compound, symmetry, case, experiment, theory, remark, result
CsKTiF₆, P312, on the lattice of CsKZrF6, -, DFT-PBEsol, -, calculated direct band gap 5.076 eV
Rb₄AuCl₃, Pm-3m, -, -, TPSS, -, calculated direct band gap 3.964 eV
3R-molybdenum diselenide, R3m, +1% uniaxial strain along [1-100], "unstrained MoSe2 (2H, P63/mmc): smallest direct gap = 1.69 eV (single crystal, 77 K, A exciton series limit, E perpendicular to c, exciton absorption series)", rVV10, -, calculated direct band gap 1.331 eV
B₂CSe, I-42d, -, -, sX-LDA, -, calculated direct band gap 1.284 eV
ScInN₂, I4₁/amd, "+1.5% biaxial strain in the (001) plane, other dimensions held", -, MN15, -, calculated direct band gap 4.191 eV
Cs₂SrMgI₂Br₄, I4/mmm, -, -, DFT-HSE06, -, calculated direct band gap 4.758 eV; hole effective mass (harmonic mean over directions) 1.167 m_e
Al₃P₂As, C2/m, on the lattice of Ga3P2As, -, HSE12, -, calculated direct band gap 1.444 eV
spinel cadmium indate, Fd-3m, +1.2% biaxial strain in the (111) plane, -, DFT-HSE06, -, calculated direct band gap 2.543 eV; strain energy 3.105 meV atom⁻¹; ⟨σ∥⟩ (tension positive) 2.959 GPa
BeZnS₂, P-4m2, at 3 GPa, -, DFT-PBEsol, -, calculated direct band gap 2.999 eV
KBaSeBr, P4/mmm, on the lattice of KBaSeCl, -, DFT-r2SCAN, -, calculated direct band gap 2.675 eV
RbScO₂, P6₃/mmc, -2% uniaxial strain along [1-100], -, CAM-B3LYP, -, "calculated direct band gap 8.720 eV; strain energy 3.923 meV atom⁻¹; uniaxial stress (+ tensile, − compressive) -4.307 GPa"
Sc₂AlN₃, I4/mmm, +2% biaxial strain in the (001) plane, -, PBE0, -, calculated direct band gap 2.210 eV
KAg₂AsCl₆, R-3, -, -, DFT-PBEsol, -, calculated direct band gap 2.872 eV
Na₃SH, Pm-3m, -, -, DD-RSH-CAM, -, calculated direct band gap 5.402 eV
CdZn₃O₄, R3m, -, "CdZn3O4 (alloy, P63mc): band gap = 2.46 eV (film, near-band-edge luminescence)", PBEsol+U, -, calculated direct band gap 0.387 eV
HfTeCl₂, R3m, -, -, LDA+SOC, -, calculated direct band gap 1.305 eV
Y₂GeO₅ (yttrium oxyorthogermanate), Cmc2₁, +1% biaxial strain in the (001) plane, -, DFT-HSE06, -, calculated direct band gap 3.977 eV
half-Heusler HfPdSn, F-43m, -1.2% biaxial strain in the (111) plane, -, TASK, -, calculated direct band gap 1.800 eV
ZnAlGaSe₃Te, P1, -, -, rMGGAC, -, calculated direct band gap 2.948 eV
NaGaPbO₄, I-4, -, -, DD-r2SCANH, -, calculated direct band gap 3.982 eV
HgZnTe₂, P3m1, -, -, MS2, doubtful: the gap is so narrow that the bands may be crossed or inverted, calculated direct band gap 0.069 eV
Cd4ZnTe5, I-4m2, -, "Cd0.8Zn0.2Te (alloy, F-43m): optical gap = 1.57 eV (300 K, transmission cut-on energy, optical transmission)", LC-ωPBE, -, calculated direct band gap 6.195 eV; isotropic shear modulus μ (Hill approximation) 19.08 GPa; isotropic Young's modulus in the Voigt–Reuss–Hill (VRH) scheme 50.93 GPa; single-crystal elastic constant C11 80.74 GPa; single-crystal elastic constant C12 28.51 GPa; single-crystal elastic constant C13 43.40 GPa
CdZnSi₂SbP₃, P1, at 8 GPa, -, RS-DDH, -, calculated direct band gap 1.353 eV
MgCd₇S₈, P3m1, -, -, mBEEF, -, calculated direct band gap 2.202 eV